PET-MAD-S 1.6 (machine-learned potential) run on Sn9Si7 (Pm) (remark: without LO-TO splitting) finished: highest phonon wavenumber at q = 0 (without LO–TO splitting) = 438 cm^-1
MACE-MPA-0 (machine-learned potential) run on lead bismuth niobium oxide (Pb₂BiNbO₆) (Amm2) (remark: without LO-TO splitting) finished: highest phonon wavenumber at q = 0 (without LO–TO splitting) = 755 cm^-1
PET-OMat-S (machine-learned potential) run on RuAl (ruthenium aluminide) (P6̄m2) (remark: without LO-TO splitting) finished: highest phonon wavenumber at q = 0 (without LO–TO splitting) = 379 cm^-1
DFT (PBEsol) run on vacancy-ordered double perovskite potassium hexachlorotitanate (remark: without LO-TO splitting) finished: highest phonon wavenumber at q = 0 (without LO–TO splitting) = 333 cm^-1
PBE+D3(BJ) run on GaS (gallium(II) sulfide) (R3̄m), ε = -3% along [11̄00], all other strain components zero (remark: without LO-TO splitting) finished: highest phonon wavenumber at q = 0 (without LO–TO splitting) = 379 cm^-1; vs lab value: GaS (3R rhombohedral R-3m): highest zone-centre phonon = 362 cm⁻¹ (film, Raman)
revPBE run on tetragonal tungsten disilicide (I4/mmm), +2.4% uniaxial strain parallel to [110] (remark: without LO-TO splitting) finished: highest phonon wavenumber at q = 0 (without LO–TO splitting) = 435 cm^-1; vs lab value: WSi2 (I4/mmm): highest zone-centre phonon = 450 cm⁻¹ (film, Raman scattering)
DFT (LDA) run on zinc-blende BP (F-43m) (remark: without LO-TO splitting) finished: highest phonon wavenumber at q = 0 (without LO–TO splitting) = 828 cm^-1; vs lab value: highest zone-centre phonon = 794 cm⁻¹ (zinc blende, 300 K, Raman scattering)
PBE+rVV10L run on ordered Sc₀.₅Al₀.₅N (P3m1), using the GaAlN₂ cell parameters (remark: without LO-TO splitting) finished: highest phonon wavenumber at q = 0 (without LO–TO splitting) = 768 cm^-1
PBE+D3(BJ) run on Al2SeS (P-6m2), +2.4% biaxial strain in the (0001) plane, other dimensions held (remark: without LO-TO splitting) finished: highest phonon wavenumber at q = 0 (without LO–TO splitting) = 467 cm^-1
DFT (PBEsol) run on CsCl-type lithium auride (Pm3̄m) (remark: without LO-TO splitting) finished: highest phonon wavenumber at q = 0 (without LO–TO splitting) = 354 cm^-1
PET-OMat-S (machine-learned potential) run on CrMoN2 (P3m1) (remark: without LO-TO splitting) finished: highest phonon wavenumber at q = 0 (without LO–TO splitting) = 623 cm^-1
PET-OMat-S (machine-learned potential) run on Hf2NbNiSi4 (Pm) (remark: without LO-TO splitting) finished: highest phonon wavenumber at q = 0 (without LO–TO splitting) = 449 cm^-1